Simulation summary

* Rb3U3GeSe8 (R-3m): r²SCAN+rVV10 unsigned quadrupole coupling constant (QCC) of Ge 10.8 MHz, highest zero-field quadrupole resonance frequency of the Ge nuclei 1.80 MHz
* Sr2CuOsO6 (I4/m): r²SCAN+U interband ε2 at 3 eV 5.7, interband ε2 at 5 eV 1.3
* BaIrZn2In (P4/mmm): r²SCAN bulk modulus K 74 GPa
* BaMgPdGa (R3m): r²SCAN principal component of the electric field gradient at the barium site -9.58 ×10²¹ V/m², Ba quadrupolar asymmetry parameter ηQ 0.00, unsigned quadrupole coupling constant (QCC) of Ba 54.7 MHz, highest zero-field quadrupole resonance frequency of the Ba nuclei 27.3 MHz, principal component of the electric field gradient at the magnesium site 2.94 ×10²¹ V/m², Mg quadrupolar asymmetry parameter ηQ 0.00
* Au3Zn2Sn2 (C2/m): r²SCAN average Bader volume per Au atom 22.4 Å^3, average Bader volume per Zn atom 12.1 Å^3, average Bader volume per Sn atom 25.6 Å^3
* Ba3Ge2Sb2 (Immm): r²SCAN+rVV10 DOS at EF with SOC 0.44 per eV per atom
* Sn2SiSe4 (Cm): HSE06 calculated smallest valence-to-conduction band separation at the same k-point 1.08 eV, calculated SOC-corrected band gap 0.71 eV, calculated lowest direct bandgap including spin-orbit interaction 1.05 eV
* Ca8Sb4H2O (I4/mmm), 121Sb Mössbauer spectrum: r²SCAN ⟨δ⟩ relative to InSb 1.73 mm/s
* InPS4 (C2/m): HSE06 calculated smallest valence-to-conduction band separation at the same k-point 2.54 eV, calculated SOC-corrected band gap 2.32 eV [experiment: InPS4 (I-4): band gap = 3.44 eV]
* La4SnPTe2 (P2/m): r²SCAN+rVV10 principal component of the electric field gradient at the tin site 1.66 ×10²¹ V/m², Sn quadrupolar asymmetry parameter ηQ 0.34, principal component of the electric field gradient at the phosphorus site -0.56 ×10²¹ V/m², P quadrupolar asymmetry parameter ηQ 0.95
* Ca2Au4InGe3 (P-4m2): r²SCAN PDOS(EF) of calcium 3d orbitals per eV per atom of Ca 0.29, PDOS(EF) of gold 5d orbitals per eV per atom of Au 0.12, PDOS(EF) of indium 5s orbitals per eV per atom of In 0.094, PDOS(EF) of indium 5p orbitals per eV per atom of In 0.36, PDOS(EF) of germanium 4s orbitals per eV per atom of Ge 0.050, PDOS(EF) of germanium 4p orbitals per eV per atom of Ge 0.49
* ZnSnSbP (Cc): GW (G0W0 from r²SCAN) calculated electronic band gap 0.89 eV
* Sc4Pd3 (R-3m): r²SCAN interband ε2 at 0.5 eV 67, interband ε2 at 0.75 eV 61, interband ε2 at 1 eV 35, interband ε2 at 1.25 eV 20, interband ε2 at 1.5 eV 13, interband ε2 at 2 eV 11
* Pt2Au (P-3m1): r²SCAN modulus of elasticity in shear 44.4 GPa, modulus of elasticity in tension 125 GPa, negative ratio of transverse to axial strain 0.41, density 20.4 g/cc, K 228 GPa, universal elastic anisotropy (AU) 1.7
* BaPd2Sn2 (C2/m): r²SCAN worst-axis ρ0λ 22.2 ×10⁻¹⁶ Ω m²
* GeAs4Se7 (P-3m1): r²SCAN+rVV10 shifted to the HSE06 gap long-wavelength refractive index 5.63, electronic dielectric constant 31.7, refractive index at a wavelength of 589 nm 6.21, optical birefringence (λ → ∞) 0.607, double refraction for 589 nm light 2.297, photon energy hν at the 1 per micron onset of direct absorption 0.86 eV
* Y3PdCd3Ge2 (P-62m): r²SCAN PDOS(EF) of yttrium 4d orbitals per eV per atom of Y 0.49, PDOS(EF) of palladium 4d orbitals per eV per atom of Pd 0.063, PDOS(EF) of cadmium 4d orbitals per eV per atom of Cd 0.010, PDOS(EF) of germanium 4s orbitals per eV per atom of Ge 0.004, PDOS(EF) of germanium 4p orbitals per eV per atom of Ge 0.15
* Pb2CrO4(TeO3) (P21/c): r²SCAN valence-band separation Ev1 − Ev2 0.03 eV
* PrMgGa (P-62m): r²SCAN E_form -0.55 eV per atom
* CeCd (P4/mmm): r²SCAN maximum spin moment within an atomic sphere 1.22 Bohr magnetons
* Ba2Pa2O7 (Imma): r²SCAN calculated electronic band gap 3.31 eV
* Tl2TcI2Cl4 (C2/m): HSE06 calculated electronic band gap 2.11 eV
* Y2PtZn (Amm2): r²SCAN elastic constant C11 122 GPa, elastic constant C12 67.6 GPa, elastic constant C13 71.8 GPa, elastic constant C22 104 GPa, elastic constant C23 68.5 GPa, elastic constant C33 120 GPa
* Zr5Ga2Al (I4/mcm): r²SCAN 4d orbital population per Zr atom (occupied states) 3.0, barycentre of the filled part of the Zr 4d band referenced to the Fermi energy -1.37 eV, 4s orbital population per Ga atom (occupied states) 1.1, barycentre of the filled part of the Ga 4s band referenced to the Fermi energy -6.52 eV, 4p orbital population per Ga atom (occupied states) 2.4, barycentre of the filled part of the Ga 4p band referenced to the Fermi energy -2.07 eV